First-principles data

Q: What does GGA-PBEsol give for KCaSb [P4/nmm]?
A: The formation enthalpy is -0.79 eV per atom.

Q: What does r²SCAN give for RbYO2 [P63/mmc]?
A: The calculated energy band gap is 4.38 eV.

Task: estimate the TM result for MgLuNO [P4/mmm].
Answer: mean atomic volume 11.8 A^3/atom

As measured, unstrained Co (P63/mmc) has an ordered moment of 1.72 μB (for Co, 0 K, neutron diffraction).
Q: What does GGA-PBEsol give for hcp cobalt (-1% axial strain in the [1-100] direction)?
A: The density of states N(E) averaged over approximately EF ± 0.2 eV is 0.847 states/eV per atom, the spin polarization P close to the Fermi level is -61.96 %, the highest spin moment of any atom is 1.625 μB, the total energy per atom referenced to zero strain is 1.081 meV atom⁻¹ and the uniaxial stress (tension positive) is -3.177 GPa.

Task: estimate the HSE06+D3(BJ) result for Sn3PtS4Se4 [P3m1].
Answer: formation enthalpy -0.53 eV per atom

Experimentally, GaAs (F-43m) has a volume of 22.59 Å³/atom (diffraction).
Task: estimate the PET-OMat-S+D3(BJ) (machine-learned potential) result for zinc-blende gallium(III) arsenide.
Answer: mean atomic volume 23.0 A^3/atom

Q: What does GGA-PBEsol give for VIr3 [P63/mmc] (remark: doubtful)?
A: The density of states N(E) averaged over approximately EF ± 0.2 eV is 0.379 states/eV per atom.

Q: What does HSE give for SrCu3Ag2 [P6/mmm] (remark: doubtful: it includes the strain energy of another functional's geometry)?
A: The formation enthalpy is -0.06 eV per atom.

Q: What does GGA-PBEsol give for BeNa2SnS4 [I-4]?
A: The Debye temperature from elastic wave velocities is 248.4 K.

Task: estimate the GGA-PBEsol result for CsAcSe2 [P6_3/mmc] (+1.6% (11-20) biaxial strain, out-of-plane dimension fixed) (remark: without LO-TO splitting).
Answer: highest phonon wavenumber at q = 0 (without LO–TO splitting) 160 1/cm

Q: What does r²SCAN give for GaAl3As2Sb2 [P3m1] (+3.38% shear strain between [0001] and [11-20])?
A: The frequency of the lowest Γ-point optical mode (negative values denote imaginary frequencies) is 44.15 1/cm.

Task: estimate the optPBE-vdW result for NaLi2N9 [C2/m].
Answer: orientationally averaged effective hole mass (harmonic average) 2.152 m_e, highest Gamma-point phonon wavenumber of the calculated cell 2196 1/cm and mixing enthalpy with respect to C2/m LiN3 and C2/m NaN3 7.675 meV atom⁻¹

Task: estimate the rev-vdW-DF2 result for MgSeO4 (magnesium selenate) [I-4].
Answer: calculated energy band gap 4.21 eV

Task: estimate the HSE result for Pb3GeSe4 [P4/mmm] (on the lattice of Pb3SnSe4) (remark: without LO-TO splitting).
Answer: highest phonon wavenumber at q = 0 (without LO–TO splitting) 156 1/cm

Task: estimate the PET-MAD-S 1.6 (machine-learned potential) result for Ti2MoWGe4Si4 [C222].
Answer: transverse elastic wave velocity in the polycrystal 3.934 km s⁻¹ and Debye temperature from elastic wave velocities 532.2 K

Q: What does LDA give for BaCaTiSnO6 [F-43m]?
A: The highest Gamma-point phonon wavenumber of the calculated cell is 827.5 1/cm.

Task: estimate the HSE result for Ti3W3Au2 [R32].
Answer: calculated energy band gap 0.00 eV

Q: What does BEEF-vdW give for TiSiP2 [Pm]?
A: The formation enthalpy is -0.55 eV per atom.

Task: estimate the r²SCAN result for ordered CaS0.25Se0.75 [P4/mmm].
Answer: K0 54 GPa

Task: estimate the GGA-PBEsol result for Si5C [P3m1].
Answer: ρ0 × λ (∥ c) 92.08 10⁻¹⁶ Ω m²

Task: estimate the HISS+SOC result for LaZr3 [P-6m2].
Answer: mean atomic volume 26.5 A^3/atom

Task: estimate the HSE result for Mg2CdZnS4 [R3m].
Answer: calculated smallest direct gap 2.328 eV

Q: What does r²SCAN give for Ir2PtNi [I-4m2] (-0.75% (001) biaxial strain) (remark: without LO-TO splitting)?
A: The highest phonon wavenumber at q = 0 (without LO–TO splitting) is 224 1/cm.

Q: What does GGA-PBEsol give for Ti6IrPd [I4/mmm]?
A: The stiffness matrix element C33 is 197.3 GPa, the stiffness matrix element C44 is 93.36 GPa, the Hill-averaged Poisson ratio is 0.311, the polycrystalline longitudinal sound velocity is 5.590 km s⁻¹, the transverse elastic wave velocity in the polycrystal is 2.926 km s⁻¹ and the Debye temperature from elastic wave velocities is 390.3 K.